How well do first-principles methods describe C6H20Cl2N4O4S (C2/c)?

### Volume
| source | value | notes |
|---|---|---|
| lab | 9.13 Å³/atom | 110 K, diffraction |
| r2SCAN+rVV10 | 8.86 Å³/atom | calculated |